DFT results

Calculations on SiO2 (Cc, monoclinic) (+3.6% [100]/[010] shear strain) with SCAN yield a calculated Eg (direct) of 6.218 eV. As measured, unstrained SiO2 (P42/mnm) has an optical gap of 8.75 eV (single crystal, 290 K, optical absorption threshold).